Within SevenNet-l3i5 (machine-learned potential), Hf3 Sn2 [P4/mbm] is found to have a volume per atom of 22.2 A^3/atom.
Within WC, Sr2RuCuZn6 [C2/m] is found to have a volume per atom of 19.8 A^3/atom.
Ru3 Si2 Y1 [P6/mmm] was studied in PET-MAD-S 1.6 (machine-learned potential), where its volume per atom equals 15.9 A^3/atom.
Au1 Ru5 [P4/mmm] was studied in PBEsol, where its volume per atom equals 14.0 A^3/atom.
Within HSE06, Ta2Ni2GeSi [Pmc21] is found to have a volume per atom of 13.6 A^3/atom.
Ga1 Pd1 Pt2 Sc4 [R-3m] was studied in r2SCAN, where its volume per atom equals 18.0 A^3/atom.
In6 Sn1 Te10 [R-3m] was studied in rVV10, where its volume per atom equals 32.5 A^3/atom.
La1 Lu2 O7 Ta1 [Cmcm] (-0.75% biaxial strain in the (001) plane) was studied in r2SCAN, where its volume per atom equals 13.3 A^3/atom.
Within PET-OMAD-S (machine-learned potential), Ag1 Cd1 Y1 [C2/m] is found to have a volume per atom of 22.1 A^3/atom.
Within HSE06, La3Y3Pd8 [R3] is found to have a volume per atom of 22.2 A^3/atom.
Within SCAN, Al2 Ru1 [I4/mmm] (+1.5% biaxial strain in the (100) plane) is found to have a volume per atom of 13.8 A^3/atom.
Ni1 Pt2 [Immm] (spins ferromagnetic) was studied in r2SCAN, where its volume per atom equals 14.0 A^3/atom.
Au1 Cu5 Sn6 [P-3m1] was studied in r2SCAN, where its volume per atom equals 19.4 A^3/atom.
Within rev-vdW-DF2, Br6 Cd1 Pb2 [P-31m] is found to have a volume per atom of 33.6 A^3/atom.
Cd2 Hg2 Se1 Te3 [P3m1] was studied in PBE0, where its volume per atom equals 33.7 A^3/atom.
Al3 Ce1 In5 Pd2 [Cm] was studied in PET-OMat-S (machine-learned potential), where its volume per atom equals 21.7 A^3/atom.
Within PBEsol, Ag1 Cu2 Ru1 [P2/m] is found to have a volume per atom of 13.3 A^3/atom.
Within HSE06, Ba2 F12 Hf1 Zr1 [C222] (+1.5% biaxial strain in the (100) plane) is found to have a volume per atom of 15.4 A^3/atom.
Within MS-PBEl, Au1 Cu1 O4 Sr2 [C2/m] is found to have a volume per atom of 15.6 A^3/atom.
Within r2SCAN+D3(BJ), C2H6Cl5TaTe [Cmc21] (at 2 GPa) is found to have a volume per atom of 15.6 A^3/atom. Experiment gives C2H6Cl5TaTe (Cmc21) at ambient pressure a volume of 17.25 Å³/atom (100 K, diffraction).
Within GFN1-xTB (tight binding), Mo1 Nb2 Se8 W1 [Pm] (+1% biaxial strain in the (001) plane) (remark: doubtful: it relaxed to a cell whose proportions differ from the given one's by over 8%) is found to have a volume per atom of 18.6 A^3/atom.
Within HSEsol, In1 Ir1 Mg1 Zr1 [F-43m] is found to have a volume per atom of 17.4 A^3/atom.
Within SevenNet-l3i5 (machine-learned potential), Cu2 Sb2 Th1 [P-3m1] (+1.5% biaxial strain in the (0001) plane) is found to have a volume per atom of 24.4 A^3/atom.
Ir1 Li1 Si1 Zr1 [F-43m] was studied in SCAN+rVV10, where its volume per atom equals 14.5 A^3/atom.
Al2 B6 Zn1 [P6/mmm] (P6/mmm order with 42% unlike pairs) was studied in PBEsol, where its volume per atom equals 8.6 A^3/atom.
Within PBEsol, Cd1 Hg1 Mg1 Se3 [P3m1] is found to have a volume per atom of 27.8 A^3/atom.
Within SevenNet-0 (machine-learned potential), Al4 As4 S1 Zn1 [R3m] is found to have a volume per atom of 22.9 A^3/atom.
Within r2SCAN, WCo3 [Pm-3n] (no spin) is found to have a volume per atom of 11.6 A^3/atom. Experimentally, WCo3 (P63/mmc) has a volume of 11.69 Å³/atom (diffraction).
S2 Se2 Sn1 V1 [Pm] (+4.5% biaxial strain in the (100) plane) was studied in rev-vdW-DF2, where its volume per atom equals 22.7 A^3/atom.
Within PBEsol, Cs2 I6 Li1 Lu1 [Fm-3m] is found to have a volume per atom of 40.2 A^3/atom.
Within vdW-DF2, Br6 C18 [Fdd2] (at 1.5 GPa) is found to have a volume per atom of 18.7 A^3/atom. In experiments on Br6 C18 (Fdd2) at ambient pressure, the volume is 19.28 Å³/atom (150 K, diffraction).
Within PET-OMat-S (machine-learned potential), Ac2O3 (actinium oxide) [P-3m1] (-2% biaxial strain in the (0001) plane) is found to have a volume per atom of 18.2 A^3/atom. Measurements on unstrained Ac2O3 (P-3m1) find a volume of 18.16 Å³/atom (diffraction).